At the DFT-PBE level, neutral Hf on the Mo site in Ti2HfMoC4 [P2/m] (32-site supercell) shows a mean outward shift of the defect site's first shell of neighbours of 0.050 Å and a largest shift of a host atom of 0.054 Å.

At the DFT-PBE level, a (11-20)-oriented Au2InSnSb2 surface [R3m] (7.3 Å thick film) shows a work function of 4.3 eV.

According to DFT-PBE, Rb3Ag2AuC6N6 [P-1] has an energy of formation of -0.1 eV per atom.

According to revPBE, a (110)-oriented Ta4SeS surface [P4mm] (9.4 Å thick film) has a density of states within about 0.2 eV of the Fermi level of 0.526 states/eV per atom.

According to optB88-vdW, a (11-20)-oriented KLuF4 surface [R-3m] (3.9 Å thick film) (remark: doubtful: it includes the strain energy of another functional's geometry) has a surface energy of 0.4 J/m².

At the DFT-PBEsol level, ScYO3 [C2/m] shows a mean distance from Sc to its 7 nearest neighbours of 2.265 Å.

At the DFT-PBE level, Pb substituting for Li (4-fold site) in Li2ZnCdP2 [P-4m2] (6.25% Pb) shows a lattice constant a of 4.258 Å, a lattice constant c of 6.049 Å, a mean distance from the doped site to its 4 nearest neighbours of 2.753 Å and a change in volume per atom of 4.512 %.

At the DFT-PBE level, a neutral vacant B site (site 2 of 2) in MgHgB4C4 [P2/m] (40-atom supercell, referenced to the pure elements) (remark: doubtful) shows a defect formation energy of 3.8 eV.

At the MACE-MPA-0+D3(BJ) (machine-learned potential) level, neutral W on the Mo site (site 2 of 2) in WMoS3Te [Imm2] (24-atom supercell, referenced to the pure elements) shows a defect formation energy of 0.2 eV.

According to DFT (r2SCAN), AlGa3SbAs3 [R3m] has an energy of formation of -0.4 eV per atom.

Measurements on TiN (Fm-3m) find a volume of 9.49 Å³/atom (diffraction). According to DFT-PBE, δ-TiN has a volume of 10 Å³ per atom.

According to DFT (LDA), a sheet of Li2Mo6P3Cl3 [Pm] (2 layers) (remark: doubtful) has a work function of 4.5 eV.

According to DFT-PBE, a thin film exposing the (11-20) face of AlBN2 (thickness: approx. 7 Å, indexing: ordered cell, substitution: Sc for outermost Al) has an electron affinity of 1.4 eV.

According to DFT (r2SCAN), the (11-20) surface of Zr2AlC MAX phase [P63/mmc] (6.6 Å film) has a density of states within about 0.2 eV of the Fermi level of 0.606 states/eV per atom.

At the DFT-PBEsol level, In3GaAs2Sb2 [Cm] shows an energy of formation of -0.1 eV per atom.

At the DFT-PBEsol level, Cu7AuAg4Sn4 [P-43m] shows an energy of formation of 0.0 eV per atom.

At the PBE+D3(BJ) level, an isolated sheet of W2Se3Te [C2/m] (2 ML) shows a mean electron mass of 0.61 electron masses.

Measurements on the (110) surface of InSb (F-43m) find an electron affinity of 4.59 eV (single crystal, (110) face, photoelectric threshold minus gap). According to PBE+D3, the (110) surface of zinc-blende InSb [F-43m] (4.7 Å film) has an electron affinity of 3.5 eV.

At the DFT (LDA) level, a (100)-oriented Ca2Au2Pb surface [P4/mbm] (11.9 Å thick film) shows a surface energy of 1.2 J/m².

According to r2SCAN+D3(BJ), a neutral vacant Ge site in argutite (GeO2) (48-atom cell, Ge-rich growth conditions) has a defect formation energy of 13.0 eV.

At the PET-OMat-S (machine-learned potential) level, a (001)-oriented β-FeB surface (9.9 Å thick film) shows a surface energy of 2.8 J/m².

Experiment gives CsI3 (Pnma) a = 11.09, b = 6.86, c = 9.98 Å (diffraction, on the paper's own axes) and a density of 4.47 g/cm³. At the DFT-PBE level, CsI3 [Pnma] shows a lattice constant a of 11.27 Å, a lattice constant b of 7.241 Å, a lattice constant c of 10.49 Å, a density of 3.983 g/cm³, a mean distance to the nearest neighbour of 3.199 Å and a shortest distance between two atoms of 2.911 Å.

At the DFT-PBE level, the (010) surface of TiPtNiAl3 [Amm2] (5.8 Å film) shows a density of states within about 0.2 eV of the Fermi level of 0.606 states/eV per atom.

According to revPBE, a neutral Ta vacancy in Ta2Si [I4/mcm] (24-atom cell) has a density of states within about 0.4 eV of the Fermi level of 0.581 states/eV per atom.